DFT results

| formula | space group | system | method | V/N [Å^3/atom] | experiment |
|---|---|---|---|---|---|
| Ba<sub>2</sub>Ta<sub>2</sub>O<sub>7</sub> | No. 12 | - | r2SCAN | 19.9 | - |
| Tl2H2I3Br | Fmm2 | -0.5% biaxial strain in the (001) plane | HISS | 33.0 | - |
| CaCo<sub>2</sub>SiSn | No. 107 | - | PBEsol | 16.8 | - |
| Y<sub>2</sub>PdN<sub>2</sub> | No. 139 | - | PBEsol | 14.7 | - |
| Al<sub>3</sub>B<sub>4</sub>N<sub>7</sub> | No. 160 | under 2.5 GPa | r2SCAN | 7.8 | - |
| Zn<sub>3</sub>Mg<sub>2</sub>STe<sub>4</sub> | No. 160 | - | r²SCANh | 28.5 | - |
| La<sub>6</sub>P<sub>4</sub>TeSe | No. 12 | - | HSE06 | 28.6 | - |
| Ga3SbNAs3 | Pmm2 | - | PBEsol | 21.2 | - |
| PbSi5C6 | Pmm2 | - | GFN1-xTB (tight binding) | 12.0 | - |
| LiBiSSe | No. 160 | - | PBEsol | 22.1 | - |
| Ba<sub>3</sub>Ca<sub>4</sub>O<sub>7</sub> | No. 71 | - | MACE-MPA-0 (machine-learned potential) | 17.7 | - |
| AlNb<sub>2</sub>C<sub>2</sub> | No. 71 | - | HSEsol+SOC | 12.1 | - |
| IrGeSe<sub>4</sub> | No. 2 | - | HSE06+D3(BJ) | 20.3 | - |
| calcium oxide | No. 194 | -0.75% (0001) biaxial strain | r²SCAN+D4 | 13.5 | unstrained CaO (Fm-3m): volume = 13.94 Å³/atom (298 K, diffraction) |
| NiPtCu<sub>8</sub> | No. 83 | -0.8% (001) biaxial strain | HSE06 | 12.1 | - |
| zirconium monosulfide | No. 129 | - | r2SCAN | 18.0 | volume = 19.88 Å³/atom (diffraction) |
| MgCaScIn | F-43m | - | SG4 | 24.7 | - |
| MoAu<sub>5</sub> | No. 12 | - | PET-OMat-S (machine-learned potential) | 17.5 | - |
| Mg<sub>2</sub>PSb<sub>3</sub> | No. 36 | - | HSE06 | 31.0 | - |
| HfV<sub>2</sub>N<sub>3</sub> | No. 187 | - | r2SCAN | 9.5 | - |
| BaCa5Sr3Mg3 | Cmm2 | - | SG4 | 40.4 | - |
| Sb<sub>3</sub>Al<sub>2</sub>AsN<sub>2</sub>P<sub>2</sub> | No. 8 | - | vdW-DF-cx | 21.2 | - |
| NaGeSb | R3m | - | MS2 | 27.4 | - |
| HfRu2In | Immm | - | BEEF-vdW | 17.0 | - |